{"formula": "HgCd2Te2Se", "sg": "Cmc21", "xc": "r2SCAN+rVV10", "volume [Å³/atom]": 33}
{"formula": "Sn2Cd2As3P", "sg": "C2, monoclinic", "xc": "r2SCAN+rVV10", "density [g/cc]": 5.47, "formation energy ΔEcp relative to the most competing phases [meV atom⁻¹]": 2, "cohesive energy (E_coh) [eV atom⁻¹]": 2.96}
{"formula": "Al2Co3Fe", "sg": "P-3m1, trigonal", "xc": "DFT (r2SCAN)", "volume [Å³/atom]": 11}
{"formula": "FeNb", "sg": "R-3m, rhombohedral", "xc": "PBEsol+DMFT at 600 K with a fixed double counting, paramagnetic", "PM-state E_gap (DMFT) [eV]": 0.0, "DMFT quasiparticle mass enhancement m*/mb": 1.97, "γ per formula unit (DMFT) [mJ/(mol K²)]": 20.0, "maximum instantaneous local moment along a single axis (DMFT) [μ_B]": 2.03, "long-time μ_loc (DMFT) [μ_B]": 0.96}
{"formula": "LiBiF4", "sg": "I41/a", "xc": "r2SCAN+rVV10", "mean linear thermal expansion coefficient at 300 K within the full quasi-harmonic approximation (r2SCAN) [×10⁻⁶ K⁻¹]": 15.4, "proportion of the positive part of the thermal expansion coefficient α at 300 K cancelled by phonons with Grüneisen parameter γ < 0, from the r2SCAN functional [%]": 2}
{"formula": "Au3Pd", "sg": "I4/mmm, tetragonal", "xc": "DFT (r2SCAN)", "volume [Å³/atom]": 17}
{"formula": "Ba2V3O9", "sg": "P21", "xc": "r2SCAN+U", "calculated VBM–CBM gap [eV]": 1.7}
{"formula": "Li5GaF8", "sg": "P4332", "xc": "hybrid DFT (HSE06)", "calculated VBM–CBM gap [eV]": 9.0}
{"formula": "MgSiAsP", "sg": "Cc, monoclinic", "xc": "r2SCAN+rVV10", "volume [Å³/atom]": 22}
{"formula": "CuVTi", "sg": "P4/nmm, tetragonal", "xc": "r2SCAN+DMFT at 600 K with a fixed double counting, paramagnetic", "PM-state E_gap (DMFT) [eV]": 0.0, "DMFT quasiparticle mass enhancement m*/mb": 1.23, "γ per formula unit (DMFT) [mJ/(mol K²)]": 8.1, "maximum instantaneous local moment along a single axis (DMFT) [μ_B]": 1.89, "maximum single-axis long-lived local moment of the paramagnetic phase from DMFT [μ_B]": 0.30}
{"formula": "CdSeO4", "sg": "F-43m, cubic", "xc": "hybrid DFT (HSE06)", "HSE06 bulk modulus [GPa]": 52.7, "G_HSE06 [GPa]": 3, "elastic modulus E at the HSE06 level [GPa]": 10}
{"formula": "Co2P", "sg": "P-6", "xc": "DFT (r2SCAN)", "elastic shear modulus [GPa]": 101, "modulus of elasticity [GPa]": 264}
{"formula": "AlAsO4", "sg": "I41md", "case": "(100) surface", "xc": "DFT (r2SCAN)", "surface energy per unit area [J/m^2]": 1.1}
{"formula": "pyrochlore V2Ho2O7", "xc": "DFT (r2SCAN)", "remark": "4f moments left out", "magnetic moment [μB/atom]": 0.2}
{"formula": "P3N3Br3F3", "sg": "Cmc21", "xc": "r2SCAN+rVV10", "K0 [GPa]": 11}
{"formula": "Re2Sc2B2C", "sg": "C2/m, monoclinic", "xc": "DFT (r2SCAN)", "E_f [eV atom⁻¹]": -0.6}
{"formula": "Sc3Ni8Ag", "sg": "R3m", "xc": "r2SCAN, Reuss's bound at 300 K", "bulk modulus in the Reuss approximation at T = 300 K from the r2SCAN meta-GGA [GPa]": 152.6}
{"formula": "Nb2LiO5 (130) surface", "sg": "Cmcm, orthorhombic", "xc": "DFT (r2SCAN)", "surface energy per unit area [J/m^2]": 0.9}
{"formula": "CuCdAlTe3", "sg": "Cm", "xc": "r2SCAN+rVV10", "E_f [eV atom⁻¹]": -0.4}
{"formula": "Bi2In2La", "sg": "P63/mmc, hexagonal", "xc": "r2SCAN+rVV10", "density [g/cc]": 7.18, "formation energy ΔEcp relative to the most competing phases [meV atom⁻¹]": 148, "cohesive energy (E_coh) [eV atom⁻¹]": 3.30, "D(EF) [per eV per atom]": 0.77}
{"formula": "CsLaCdTe3", "sg": "Cmcm", "xc": "hybrid DFT (HSE06)", "calculated VBM–CBM gap [eV]": 2.5}
{"formula": "AlZnPSe", "sg": "R3m, rhombohedral", "xc": "DFT (r2SCAN)", "magnetic moment [μB/atom]": 0.0}
{"formula": "LiRb2PS4", "sg": "Fddd, orthorhombic", "xc": "hybrid DFT (HSE06)", "calculated VBM–CBM gap [eV]": 4.0}
{"formula": "Mg7In5", "sg": "C2/m", "xc": "DFT (r2SCAN)", "magnetic moment [μB/atom]": 0.0}
{"formula": "Lu2Mn2O7", "sg": "Fd-3m", "observed": "saturation moment per atom = 0.4727 μB (powder, 5 K, magnetization versus field)", "xc": "DFT (r2SCAN)", "maximum on-site magnetic moment [μ_B]": 2.57, "magnetization [T]": 0.59, "magnetic energy difference ΔE = E_other − EFM (lowest-energy other order) [meV per magnetic atom]": 1}
{"formula": "Al2Ti6N (101) surface", "sg": "I4/mmm, tetragonal", "xc": "DFT (r2SCAN)", "surface energy per unit area [J/m^2]": 2.0}
{"formula": "chalcopyrite TlCuS2", "sg": "I-42d", "xc": "DFT (r2SCAN)", "magnetic moment [μB/atom]": 0.0}
{"formula": "Sr2ZnTeO6", "sg": "I4/m", "observed": "Sr2ZnTeO6 (C2/m): band gap = 4.14 eV (powder, 298 K, diffuse reflectance)", "xc": "hybrid DFT (HSE06)", "calculated smallest direct gap [eV]": 3.56, "calculated electronic band gap Eg with SOC included [eV]": 3.51}
{"formula": "LiSiB", "sg": "F-43m, cubic", "xc": "the RPA on a second structure type (on r2SCAN's orbitals)", "RPA total energy of the ZrBeSi-type polymorph relative to this structure [meV atom⁻¹]": 85, "absolute RPA energy difference relative to the ZrBeSi-type structure [meV atom⁻¹]": 85}
{"formula": "V4Sc2O9", "sg": "P-3c1, trigonal", "xc": "hybrid DFT (HSE06)", "E_f [eV atom⁻¹]": -3.1}
{"formula": "MgPt", "sg": "P213", "xc": "DFT (r2SCAN)", "calculated VBM–CBM gap [eV]": 0.0}
{"formula": "Ag4TeSe2", "sg": "P1, triclinic", "xc": "DFT (r2SCAN)", "volume [Å³/atom]": 23}